First-principles data

Q: What does DFT-PBEsol give for Sr2TiCrTe6 (P-3m1)?
A: The mass per unit volume is 5.976 g/cm³, the ⟨d_NN⟩ is 2.864 Å, the a is 7.401 Å, the lattice parameter c is 6.096 Å and the ⟨d_NN⟩ (Cr site, 8-fold coordination) is 2.768 Å.

Q: What does GFN1-xTB (tight binding) give for orthorhombic Ti2VC3 (Immm) (+1% (100) biaxial strain)?
A: The V/N is 9 Å³/atom.

Q: What does MACE-MPA-0 (machine-learned potential) give for tetragonal Fe5Rh4Cu (P4/m)?
A: The ΔH_f is 0.0 eV atom⁻¹.

Task: estimate the MACE-MPA-0 (machine-learned potential) result for HfZr2NbO8 (P-4m2) (-3% biaxial strain in the (110) plane).
Answer: energy relative to the unstrained structure 28.96 meV/atom and average in-plane stress (tensile positive) -14.22 GPa

Q: What does DFT (r2SCAN) give for GeSb2SeTe3 (R3m) (remark: doubtful)?
A: The electronic density of states near the Fermi level (within about 0.2 eV) is 0.249 states/eV per atom.

When ZnS (phase not stated) is measured, the formation enthalpy is -206 kJ/mol (298 K).
Task: estimate the DFT-PBE result for 6H-zinc(II) sulfide (initial space group P63mc, form 1).
Answer: ΔH_f -0.8 eV atom⁻¹

Task: estimate the DFT-PBEsol result for monoclinic La2CdSnO6 (P2_1/c) (shear strain of +3.6% between the [100] and [010] directions).
Answer: ⟨d_NN⟩ 2.146 Å, d_min(Cd–first shell) 2.179 Å and distance from cadmium to the furthest atom in its first coordination sphere 2.411 Å

Q: What does DFT (LDA) give for a two-dimensional crystal of ordered Hf0.5Zr0.5S2 (+2% equibiaxial in-plane strain)?
A: The ⟨d_NN⟩ is 2.534 Å, the vertical height h between the lowest and highest atoms is 2.821 Å, the d_min(Hf–first shell) is 2.527 Å and the distance from hafnium to the furthest atom in its first coordination sphere is 2.535 Å.

Q: What does revTPSS give for trigonal TaZrC (P3m1)?
A: The V/N is 15 Å³/atom.

Q: What does MACE-MPA-0+D3(BJ) (machine-learned potential) give for trigonal ordered Sn0.8Ge0.2Se2 (P-3m1) ([1-100] axis strained uniaxially by +2.4%)?
A: The energy relative to the unstrained structure is 3.268 meV/atom and the uniaxial stress σ (positive in tension) is 1.739 GPa.

Task: estimate the SevenNet-0 (machine-learned potential) result for cubic tungstic oxide (+1.5% (110) biaxial strain) (remark: without LO-TO splitting).
Answer: maximum zone-center phonon frequency (no LO-TO splitting) 595 cm^-1

Q: What does DFT (LDA) give for monoclinic YGa3Al4N8 (Cm)?
A: The theoretical minimum direct band gap is 2.668 eV.

Q: What does HSE06@PBE give for monoclinic LuGa2AlO6 (Cm) (+3% (001) biaxial strain)?
A: The theoretical minimum direct band gap is 4.098 eV.

Task: estimate the DFT (LDA) result for rhombohedral RuIrNiAl (R3m).
Answer: electronic density of states near the Fermi level (within about 0.2 eV) 1.160 states/eV per atom

Q: What does DFT-PBEsol give for GaBAs2 (R3m) (+1% biaxial strain in the (10-10) plane) (remark: without LO-TO splitting)?
A: The maximum zone-center phonon frequency (no LO-TO splitting) is 626 cm^-1.

Task: estimate the hybrid DFT (HSE06) result for triclinic HfTiZr2O8 (P-1) (+1.5% (001) biaxial strain).
Answer: theoretical band-gap energy 4.0 eV

Task: estimate the PBE+D3(BJ) result for monoclinic VPtTe4 (C2/m).
Answer: V/N 25 Å³/atom

Task: estimate the DFT (r2SCAN) result for Ti4In2BO (P-3m1).
Answer: ΔH_f -1.0 eV atom⁻¹

When MoSSe (P3m1) is measured, the optical gap is 1.68 eV (film, 1 layer, photoluminescence).
Q: What does PBE+rVV10L give for MoSSe (P3m1)?
A: The theoretical band-gap energy is 0.5 eV.

Task: estimate the PBE+D3(BJ) result for monoclinic In3Se2S (Cm).
Answer: a 16.63 Å, unit cell dimension b 3.986 Å, lattice parameter c 12.39 Å, mass per unit volume 5.225 g/cm³, ⟨d_NN⟩ 2.599 Å and cell angle beta (conventional cell) 124.2 degrees

In the lab, YAlO3 (P63/mmc) shows a volume of 12.34 Å³/atom (diffraction).
Task: estimate the optB88-vdW result for YAlO3 (Pnma).
Answer: V/N 10 Å³/atom

Task: estimate the SevenNet-0 (machine-learned potential) result for hexagonal BaSrZr2O6 (P-6m2).
Answer: frequency of the lowest Γ-point optical mode (negative values denote imaginary frequencies) -181.4 cm^-1

Task: estimate the AM05 result for L12 Cu3Ag (Pm-3m) (-2% biaxial strain in the (001) plane).
Answer: V/N 13 Å³/atom

As measured, HfTiO4 (orthorhombic, Pbcn) has an optical gap of 3.42 eV (film, annealed, indirect allowed transition, XPS Hf:Ti 0.38:0.62, optical absorption).
Task: estimate the PBE0 result for HfTiO4 (I41/amd) (on the lattice of HfSiO4).
Answer: theoretical band-gap energy 6.5 eV